| Formula | Space group | Case | Method | Mean atomic volume [Å^3/atom] | experiment |
|---|---|---|---|---|---|
| BaCaTi2O6 | P4/mmm | - | rigid-ion Morse (force field) | 12.1 | - |
| gamma-HTi | P42/mmc | - | r²SCAN | 9.9 | - |
| HfN4Ti3 | C2/m | (100) in-plane biaxial strain of +1.2% | GGA-PBEsol | 10.0 | - |
| C3Ge2Si3Sn2 | P3m1 | - | rev-vdW-DF2 | 16.7 | - |
| Ba2O6PbTi | Amm2 | - | SevenNet-l3i5 (machine-learned potential) | 15.3 | - |
| Sn3GeTe3Se | R3m | -1% biaxial strain in the (0001) plane | r²SCAN | 31.3 | - |
| Ge5P8Si | Pm | - | r²SCAN | 22.8 | - |
| hexagonal CdTe | - | initially wurtzite | PET-OMat-S (machine-learned potential) | 36.4 | CdTe (F-43m): volume = 34.01 Å³/atom (diffraction) |
| Co2GaLiO4 | C2/m | at 8 GPa | PET-OMAD-S (machine-learned potential) | 9.0 | - |
| Nb2CN | Imma | +1% uniaxial strain along [100] | PET-OMat-S (machine-learned potential) | 11.4 | - |
| O2Si | P6222 | (10-10) in-plane biaxial strain of +2.4% | r²SCAN | 14.0 | unstrained O2Si (P6222): volume = 13.23 Å³/atom (diffraction) |
| Co9Ta2Ti | P-3m1 | +1.2% strain applied along the [0001] axis | SevenNet-l3i5 (machine-learned potential) | 12.1 | - |